Simulation summary

Within PBE, neutral tungsten on the tellurium site (site 1 of 4) in W₃MoSe₄Te₄ in P3m1 (36 atoms per supercell, pure elements as reference) (remark: doubtful: it includes the strain energy of another functional's geometry) is found to have an E_f of 4.02 eV.
Within B3LYP+D3(BJ), the (112̄0) face of delafossite CuGaO₂ (4.5 Å slab) is found to have a calculated E_g^dir of 2.287 eV. In the lab, bulk CuGaO2 (Pna21) shows a band gap of 1.47 eV (powder, diffuse reflectance absorption edge).
The (110) face of ZrNF in F4̄3m (3.6 Å slab) was studied in PBEsol, where its average distance from each atom to its closest neighbor equals 2.044 Å, its vertical distance between the film's topmost and bottommost nuclei equals 2.604 Å and its closest atom–atom distance equals 1.987 Å.
Within r2SCAN, VCoSi in F-43m is found to have a formation energy of -0.55 eV per atom.
Neutral aluminum on the phosphorus site (next to 3 Al and 1 Ga) in Ga₃Al₂P₄As in Imm2 (simulation box of 30 atoms) was studied in PBE (remark: doubtful: the moment doesn't fit the electron count, so bands are partly filled on this k-mesh), where its net magnetic moment of the simulation cell (spin only) equals 0.778 μ_B and its largest local spin magnetic moment μ_spin equals 0.059 μ_B.
The (100) surface of ScTaAl2 in Pmn21 (7.6 Å film) was studied in PBE, where its surface energy σ equals 1.48 J m⁻².
Within PBEsol, the (0001) face of HfC in P6₃/mmc (9.3 Å slab) is found to have a calculated E_g^dir of 0.488 eV.
A sheet of Hf2VS6 in C2/m (1 layer) was studied in PBE+D3(BJ), where its vacuum work function equals 5.91 eV.